Calculated properties

## AsCuPZr2 (P3m1, trigonal), 2/2 superlattice
PBEsol results
density of states within about 0.4 eV of the Fermi level: 0.455 states/eV per atom
shear modulus (Hill average): 55.63 GPa
Young's modulus (Hill average): 147.7 GPa
highest zone-centre vibration of the computed cell: 384.0 cm⁻¹
Poisson's ratio (Hill average): 0.327
longitudinal speed of sound in a polycrystal: 5.580 km/s

## CrN2Zn (P6_3mc, hexagonal)
PBEsol results
density of states within about 0.4 eV of the Fermi level: 0.113 states/eV per atom

## ZnMoO4 (P2/c)
AK13 results
calculated band gap: 2.38 eV
experiment: optical gap 3.17 eV (at an unstated temperature, by optical absorption, on a powder of microcrystals)

## TaTiW2 (Pmma, orthorhombic), 2/2 superlattice
PBEsol results
density of states within about 0.4 eV of the Fermi level: 1.127 states/eV per atom

## MnNb5 (Cmmm, orthorhombic)
PBEsol results
density of states within about 0.4 eV of the Fermi level: 1.029 states/eV per atom

## ordered Hf0.5Ti0.5Cr2 (F-43m, cubic), 1/1 superlattice
HSE06 results
calculated band gap: 0.00 eV

## L12 GeNi3
SCAN+rVV10 results
density of states within about 0.4 eV of the Fermi level: 0.649 states/eV per atom

## As2Ba2CuLi (Amm2, orthorhombic), 2/2 superlattice
r2SCAN results
density: 4.496 g/cm³
mean distance to the nearest neighbour: 2.657 Å
lattice constant a: 9.830 Å
lattice constant b: 4.890 Å
lattice constant c: 15.21 Å
mean distance from Cu to its 4 nearest neighbours: 2.367 Å

## F2SSc2Se (P4mm, tetragonal), 1/1 superlattice
WC results
mean electron effective mass: 0.47 m_e

## Fe3MnZr4 (P4/mmm, tetragonal)
HSE06 results
formation energy: 0.30 eV/atom

## ScBi (P63/mmc)
MACE-MPA-0 (machine-learned potential) results
volume: 27.5 Å³/atom

## MoPt2-type Pt2V
HSEsol+SOC results
density of states within about 0.4 eV of the Fermi level: 0.493 states/eV per atom

## Al3Co4Si (P4/mmm, tetragonal)
PBEsol+DMFT results
largest lasting moment of a d shell in the paramagnet: 0.254 μB
largest instantaneous moment of a d shell: 1.327 μB
mass enhancement of the quasiparticles: 1.501

## GaRhV6 (Pm-3, cubic)
r2SCAN results
volume: 13.4 Å³/atom

## GaGeSc2Ti2 (P4mm, tetragonal), 1/1 superlattice
r2SCAN results
calculated band gap: 0.00 eV

## β-CCuNS (R3m, rhombohedral)
PBEsol+D3(BJ) results
remark: doubtful: it includes the strain energy of another functional's geometry
formation energy: 0.26 eV/atom